Simulation summary

We ran r2SCAN on Sc<sub>3</sub>HfZr (space group C2/m, no. 12) and found that its shear modulus G is 36.4 GPa, its modulus of elasticity is 92.8 GPa, its Poisson's ratio is 0.27, its ρ<sub>calc</sub> is 5.62 g cm⁻³, its bulk modulus under hydrostatic loading is 68.1 GPa and its universal anisotropy is 0.80. When cobalt chromite spinel is calculated with r²SCAN+U, the shear modulus G is 82.5 GPa, the modulus of elasticity is 217 GPa, the Poisson's ratio is 0.32, the ρ<sub>calc</sub> is 5.18 g cm⁻³, the bulk modulus under hydrostatic loading is 198 GPa and the universal anisotropy is 0.38. As measured, it has a density of 5.14 g/cm³ (cubic) and a bulk modulus of 209 GPa (powder, synchrotron XRD in diamond anvil cell). We ran r²SCAN+rVV10 on La<sub>3</sub>Pd<sub>3</sub>Bi<sub>4</sub> (space group I-43d, no. 220) and found that its shear modulus G is 22.5 GPa, its modulus of elasticity is 61.4 GPa, its Poisson's ratio is 0.37, its ρ<sub>calc</sub> is 9.94 g cm⁻³, its bulk modulus under hydrostatic loading is 75.9 GPa and its universal anisotropy is 0.02. When InCr<sub>5</sub>S<sub>8</sub> (space group P1, no. 1) is calculated with r2SCAN, the shear modulus G is 38.0 GPa, the modulus of elasticity is 94.1 GPa, the Poisson's ratio is 0.24, the ρ<sub>calc</sub> is 4.07 g cm⁻³, the bulk modulus under hydrostatic loading is 58.3 GPa and the universal anisotropy is 0.32. We ran r²SCAN+rVV10 on NaCeSe2 (space group R-3m) and found that its shear modulus G is 24.2 GPa, its modulus of elasticity is 60.2 GPa, its Poisson's ratio is 0.24, its ρ<sub>calc</sub> is 4.86 g cm⁻³, its bulk modulus under hydrostatic loading is 37.6 GPa and its universal anisotropy is 0.40. When cubic Ni-I boracite (Ni<sub>3</sub>B<sub>7</sub>O<sub>13</sub>I) is calculated with r²SCAN+U, the shear modulus G is 99.8 GPa, the modulus of elasticity is 251 GPa, the Poisson's ratio is 0.26, the ρ<sub>calc</sub> is 4.45 g cm⁻³, the bulk modulus under hydrostatic loading is 171 GPa and the universal anisotropy is 0.21. We ran r²SCAN+rVV10 on C<sub>10</sub>H<sub>14</sub>CdN<sub>4</sub>O<sub>4</sub> (space group P-1, no. 2) and found that its shear modulus G is 5.1 GPa, its modulus of elasticity is 13.7 GPa, its Poisson's ratio is 0.34, its ρ<sub>calc</sub> is 1.98 g cm⁻³, its bulk modulus under hydrostatic loading is 12.2 GPa and its universal anisotropy is 10. When Sr<sub>2</sub>P<sub>2</sub>TeO<sub>9</sub> (space group P-1, no. 2) is calculated with r2SCAN, the shear modulus G is 28.7 GPa, the modulus of elasticity is 74.1 GPa, the Poisson's ratio is 0.29, the ρ<sub>calc</sub> is 4.35 g cm⁻³, the bulk modulus under hydrostatic loading is 57.5 GPa and the universal anisotropy is 2.3. When Mg<sub>2</sub>PdAu<sub>4</sub> (space group I4/mmm, no. 139) is calculated with r2SCAN, the shear modulus G is 40.2 GPa, the modulus of elasticity is 108 GPa, the Poisson's ratio is 0.34, the ρ<sub>calc</sub> is 12.3 g cm⁻³, the bulk modulus under hydrostatic loading is 112 GPa and the universal anisotropy is 0.73. We ran r²SCAN+rVV10 on Ba<sub>3</sub>Hf<sub>2</sub>S<sub>7</sub> (space group I4/mmm, no. 139) and found that its shear modulus G is 37.0 GPa, its modulus of elasticity is 94.3 GPa, its Poisson's ratio is 0.27, its ρ<sub>calc</sub> is 5.26 g cm⁻³, its bulk modulus under hydrostatic loading is 69.5 GPa and its universal anisotropy is 0.54. We ran r2SCAN on FeCo<sub>2</sub>PdN (space group P4/mmm, no. 123) and found that its shear modulus G is 97.9 GPa, its modulus of elasticity is 254 GPa, its Poisson's ratio is 0.30, its ρ<sub>calc</sub> is 8.85 g cm⁻³, its bulk modulus under hydrostatic loading is 211 GPa and its universal anisotropy is 0.19. We ran r2SCAN on Ti<sub>5</sub>NbAl<sub>6</sub> (space group Immm, no. 71) and found that its shear modulus G is 80.4 GPa, its modulus of elasticity is 197 GPa, its Poisson's ratio is 0.23, its ρ<sub>calc</sub> is 4.23 g cm⁻³, its bulk modulus under hydrostatic loading is 120 GPa and its universal anisotropy is 0.99. We ran r2SCAN on Gd<sub>4</sub>GeO<sub>8</sub> (space group Pnma, no. 62) and found that its shear modulus G is 50.0 GPa, its modulus of elasticity is 132 GPa, its Poisson's ratio is 0.32, its ρ<sub>calc</sub> is 7.51 g cm⁻³, its bulk modulus under hydrostatic loading is 112 GPa and its universal anisotropy is 0.93. In the lab, Gd4GeO8 (phase not stated) shows a density of 7.77 g/cm³. When Y<sub>3</sub>Zn<sub>2</sub> (space group P4/mmm, no. 123) is calculated with r2SCAN, the shear modulus G is 32.3 GPa, the modulus of elasticity is 81.1 GPa, the Poisson's ratio is 0.26, the ρ<sub>calc</sub> is 5.30 g cm⁻³, the bulk modulus under hydrostatic loading is 55.6 GPa and the universal anisotropy is 0.33. We ran r2SCAN on HoFeC2 (space group Amm2) and found that its shear modulus G is 96.4 GPa, its modulus of elasticity is 241 GPa, its Poisson's ratio is 0.25, its ρ<sub>calc</sub> is 8.40 g cm⁻³, its bulk modulus under hydrostatic loading is 152 GPa and its universal anisotropy is 0.49. When Ta<sub>2</sub>Pd<sub>9</sub>Cu (space group P4/mmm, no. 123) is calculated with r2SCAN, the shear modulus G is 87.6 GPa, the modulus of elasticity is 230 GPa, the Poisson's ratio is 0.31, the ρ<sub>calc</sub> is 12.8 g cm⁻³, the bulk modulus under hydrostatic loading is 202 GPa and the universal anisotropy is 0.39.